According to r2SCAN+D3(BJ), As₄S₇ (P-1) (remark: without LO-TO splitting) has an ω_max(Γ) of 469 cm-1.
According to r²SCAN, CuCoSr₂ (R3m) (remark: doubtful: the cell isn't fully relaxed; without LO-TO splitting) has an ω_max(Γ) of 141 cm-1.
According to r²SCAN, InLi₂BS₄ (I-4) (remark: without LO-TO splitting) has an ω_max(Γ) of 614 cm-1.
At the GGA-PBEsol level, Al₆GaP₂As₅ (R3m) (remark: without LO-TO splitting) shows an ω_max(Γ) of 440 cm-1.
According to GGA-PBEsol, changchengite (BiIrS) (remark: without LO-TO splitting) has an ω_max(Γ) of 330 cm-1. Experimentally, it has a highest zone-centre phonon of 328.8 cm⁻¹ (single crystal, 295 K, Raman).
According to r²SCAN, Hg₄S₂SeTe (Cm) (on the lattice of Cd4S2SeTe) (remark: without LO-TO splitting) has an ω_max(Γ) of 260 cm-1.
According to r²SCAN, NaY2AgSe4 (P2/m) (-3% uniaxial strain along [010], other dimensions held) (remark: without LO-TO splitting) has an ω_max(Γ) of 228 cm-1.
At the AM05 level, AlInCu₂S₄ (I-42m) (-4.5% uniaxial strain along [001]) (remark: without LO-TO splitting) shows an ω_max(Γ) of 442 cm-1.